Calculated properties

| compound | symmetry | case | method | remark | result | experiment |
|---|---|---|---|---|---|---|
| hexagonal ordered Ba0.5Sr0.5MnO3 | P-6m2 | +2.4% axial strain along [1-100] at fixed cross-section | LDA+U | not the ground state | magnetic moment 0.60 μB/atom | - |
| trigonal ordered Cd0.5Hg0.5MnS2 | P3m1 | - | hybrid DFT (HSE06) | not the ground state | theoretical band gap 1.31 eV | - |
| hexagonal MgSnSeTe | P-6m2 | - | DFT (LDA) | doubtful: it includes the strain energy of another functional's geometry | formation energy -0.35 eV/atom | - |
| fcc Ni | - | - | PW91 | - | magnetic moment 0.63 μB/atom | saturation moment per atom = 0.6 μB (bulk value) |
| monoclinic ordered PtMoSe0.5Te3.5 | Pm | - | optB88-vdW | - | theoretical band gap 0.00 eV | - |
| trigonal ordered Mg0.5Zn0.5O | P3m1 | - | DFT-PBE | - | density 4.114 g/cm³; mean distance to the nearest neighbour 1.996 Å | - |
| WS2 | - | two-dimensional (2D) nanosheet | WC | - | electron affinity 3.83 eV | - |
| cubic BiTe | Fm-3m | - | PET-OMat-S (machine-learned potential) | doubtful: it includes the strain energy of another functional's geometry | energy relative to the P-3m1 structure 148.8 meV/atom | - |
| tetragonal WNbCo6 | P4/mmm | - | PET-OMat-S (machine-learned potential) | - | volume 11.8 Å³/atom | - |
| tetragonal Ag2YInSe4 | I-4 | - | revPBE | - | volume 30.9 Å³/atom | - |
| trigonal ordered Ge0.75Sn0.25 | P3m1 | - | PBEsol0 | doubtful: the step to a band edge, which was taken from another method's bands, may not hold here | theoretical band gap 0.47 eV | - |
| wurtzite MgTe | P6_3mc | P = 6 GPa | PBE+SOC | - | volume 30.2 Å³/atom | MgTe (P63mc) at ambient pressure: volume = 33.00 Å³/atom (diffraction) |
| ferruccite (NaBF4) | - | (100)-plane biaxial strain: +0.5% | DFT-PBEsol | - | energy relative to the unstrained cell -0.001 meV/atom; mean in-plane stress, positive in tension 0.285 GPa | - |
| Au | Im-3m | - | EAM (force field) | - | energy relative to the fcc structure 60.78 meV/atom | - |
| trigonal CuFeSe2 | P3m1 | (0001)-plane biaxial strain: +0.75% | DFT-PBE | - | density of states within about 0.2 eV of the Fermi level 1.061 states/eV per atom; mean Fermi velocity 1.864 10⁵ m/s; spin polarisation near the Fermi level -37.76 %; largest spin moment on one atom 3.203 μB; energy relative to the unstrained cell 0.615 meV/atom; mean in-plane stress, positive in tension 0.565 GPa | - |
| tetragonal Nb2Zr2N3 | I4/mmm | +3.6% [110] uniaxial strain | DFT-PBE | - | volume 13.1 Å³/atom | - |
| orthorhombic OsRuB4 | Pmm2 | (001)-plane biaxial strain: +1% | rev-vdW-DF2 | - | density of states within about 0.2 eV of the Fermi level 0.217 states/eV per atom | - |
| Co3Ni3P2As4 | Cm | +0.8% biaxial strain in the (010) plane | DFT-PBEsol | - | volume 13.0 Å³/atom | - |
| orthorhombic WRuO4 | Cmmm | - | DFT-PBEsol | - | volume 10.7 Å³/atom | - |
| zinc-blende InP | F-43m | (001)-plane biaxial strain: -1.2% | GFN1-xTB (tight binding) | without LO-TO splitting | highest zone-center phonon 340 cm-1 | unstrained InP (zincblende, F-43m): highest zone-centre phonon = 308.2 cm⁻¹ (4.2 K, quoted from earlier work) |
| rhombohedral ordered In1.5Ga0.5O3 | R3 | - | DFT-PBEsol | - | volume 11.9 Å³/atom | - |
| hexagonal SbVAs2F2 | P-6m2 | - | vdW-DF-cx | - | density of states within about 0.2 eV of the Fermi level 0.365 states/eV per atom | - |
| tetragonal FeCo4 | I4/mmm | +2% [100] uniaxial strain | DFT-PBEsol | - | volume 10.6 Å³/atom | - |
| WMoS2Se2 | P-6m2 | - | PET-OMAD-S+D3(BJ) (machine-learned potential) | without LO-TO splitting | highest zone-center phonon 452 cm-1 | - |
| monoclinic ordered Zr0.5Ti0.5Se2 | P2/m | (100)-plane biaxial strain: +1.5% | r²SCAN+D3(BJ) | doubtful: the gap is so narrow that the bands may be crossed or inverted | theoretical smallest direct gap 0.261 eV | - |
| beta-Si3N4 | P63/m | +4.5% shear strain between [0001] and [11-20] | DFT-PBE | - | energy relative to the unstrained cell 6.703 meV/atom; shear stress 4.482 GPa | - |
| tetragonal K2PbSnBr6 | P4/m | P = 4 GPa | CHGNet 0.3.0 (machine-learned potential) | - | volume 32.8 Å³/atom | - |
| tetragonal Ba2InNbO6 | P4/mmm | - | DFT-PBE | - | volume 14.8 Å³/atom | - |
| hexagonal TiMoSe4 | P-6m2 | - | DFT (LDA) | - | density of states within about 0.2 eV of the Fermi level 0.248 states/eV per atom | - |
| CrMoN2 | P-3m1 | at 2 GPa | optB86b-vdW | doubtful | density of states within about 0.2 eV of the Fermi level 0.678 states/eV per atom; mean Fermi velocity 4.360 10⁵ m/s | - |
| Na2FeCdAs2 | P-4m2 | spins alternating (110) planes | DFT-PBEsol | - | largest spin moment on one atom 2.818 μB; energy relative to the ferromagnetic start -78.97 meV per Fe atom | - |
| rhombohedral W2Fe4ZnSn | R-3m | antiferromagnetic order between adjacent (10-10) planes | DFT (r2SCAN) | - | density of states within about 0.4 eV of the Fermi level 0.577 states/eV per atom; largest spin moment on one atom 1.756 μB | - |